First-principles data

| formula | space group | case | method | remark | result | measured |
|---|---|---|---|---|---|---|
| Sc<sub>2</sub>SnTe | I-42d | - | DFT (PBEsol) | doubtful: the gap is so narrow that the bands may be inverted | m<sub>h</sub>* (harmonic average over directions) 0.596 m0 | - |
| Ti<sub>5</sub>CuAl<sub>4</sub> | P4/mmm | - | DFT (PBEsol) | - | N(E) within ~0.2 eV of E<sub>F</sub> 0.867 states/eV per atom | - |
| Lu<sub>3</sub>PBi<sub>2</sub> | P-3m1 | -1.5% biaxial strain in the (0001) plane | TASK | - | N(E) within ~0.2 eV of E<sub>F</sub> 0.159 states/eV per atom | - |
| Sr2Ca2MgCdP4 | Cm | -1% uniaxial strain along [100] | GW (G0W0 from HSE06) | - | theoretical minimum direct energy gap 2.388 eV | - |
| HfAgGe2 | P4/nmm | - | hybrid DFT (HSE06) | - | bulk modulus B 118 GPa | - |
| Mo<sub>2</sub>Co<sub>3</sub>Al | Cmmm | at 4 GPa | DFT (PBEsol) | - | N(E) within ~0.2 eV of E<sub>F</sub> 0.789 states/eV per atom | - |
| Mg<sub>3</sub>Y<sub>3</sub>PtAuAl | P-6 | - | DFT (PBEsol) | - | calculated density 6.347 g/cc; average nearest-neighbour interatomic distance 2.834 Å; a 7.673 Å; c 3.893 Å; average distance from the Au site to its 6 nearest neighbors 2.738 Å | - |
| In4Al3P4As3 | R3m | on the lattice of In4Al3P4Sb3 | hybrid DFT (HSE06) | - | theoretical bandgap 0.92 eV | - |
| AsSe | P2<sub>1</sub>/c | +2% uniaxial strain along [010] | r2SCAN+D3(BJ) | - | a 6.726 Å; lattice parameter b 14.12 Å; c 9.935 Å; calculated density 4.722 g/cc; average nearest-neighbour interatomic distance 2.386 Å; d<sub>min</sub>(As–first shell) 2.379 Å | AsSe (P21/c): a = 6.73 Å (single crystal, single-crystal X-ray diffraction, on the paper's own axes); unstrained AsSe (monoclinic, P21/c): density 4.811 g/cm³ |
| LaPdCuZn | R3m | -0.5% biaxial strain in the (0001) plane | WC | - | N(E) within ~0.2 eV of E<sub>F</sub> 0.621 states/eV per atom; mean carrier speed at the Fermi energy 4.872 10⁵ m/s | - |
| hexagonal perovskite BaNiO3 | - | -2% biaxial strain in the (0001) plane | DFT (PBEsol) | - | m<sub>h</sub>* (harmonic average over directions) 1.754 m0; ⟨σ<sub>∥</sub>⟩ (tension positive) -4.987 GPa | - |
| FePt6Au | P4/mmm | - | DFT (PBEsol) | - | enthalpy of formation -0.09 eV per atom | - |
| Sc<sub>2</sub>Ni<sub>9</sub>Ga | P4/mmm | +1.2% biaxial strain in the (001) plane | hybrid DFT (HSE06) | doubtful: the cell isn't fully relaxed | theoretical bandgap 0.00 eV | - |
| RuNiCoGa | F-43m | - | DFT (PBEsol) | - | volume per atom 11.9 Å3/atom | - |
| SnMgSSe | - | sheet, +2.25% biaxial strain in its plane | DFT (r2SCAN) | - | m<sub>h</sub>* (harmonic average over directions) 1.393 m0; strain-induced change in total energy 10.80 meV atom⁻¹; average in-plane stress σ<sub>2D</sub> (+ tensile, − compressive) 2.108 N/m | - |
| Cr<sub>4</sub>Fe<sub>3</sub>Ni | P-4m2 | - | DFT (PBEsol) | - | volume per atom 10.6 Å3/atom | - |
| CrAsS4 | C2/m | started as C2/m (form 1) | r2SCAN+rVV10 | - | shortest interatomic distance involving Cr 2.392 Å | - |
| C10F8 | P21/c | at 0.5 GPa | r2SCAN+D3(BJ) | - | min. optical phonon freq. at Γ (imag. as negative) 30.73 cm-1 | - |
| Ca2TaO4 | I4/mmm | on the lattice of Sr2TaO4 | DFT-LDA | - | N(E) within ~0.2 eV of E<sub>F</sub> 0.389 states/eV per atom | - |
| GeSi4C5 | P3m1 | on the lattice of SnSi4C5 | GFN1-xTB (tight binding) | - | bulk modulus B 184 GPa | - |
| fcc Ar | Fm-3m | at 6 GPa | SCAN | - | CBM effective mass 0.47 m0 | Ar (solid, Fm-3m) at ambient pressure: electron mass 0.5 m_e (from Wannier series of Xe impurity, impurity exciton spectra) |
| Ce<sub>2</sub>FeGe<sub>4</sub> | Amm2 | +1% uniaxial strain along [100] | DFT (PBEsol) | - | longest Fe bond length in the first coordination shell 2.334 Å; average lateral strain -0.234 % | - |
| Zr<sub>2</sub>PtPd<sub>3</sub>Si<sub>4</sub> | P-4m2 | - | AM05 | - | volume per atom 15.7 Å3/atom | - |
| AgGaSe<sub>2</sub>O<sub>8</sub> | C2/m | +2.4% uniaxial strain along [001] | DFT-LDA | - | theoretical bandgap 1.38 eV | - |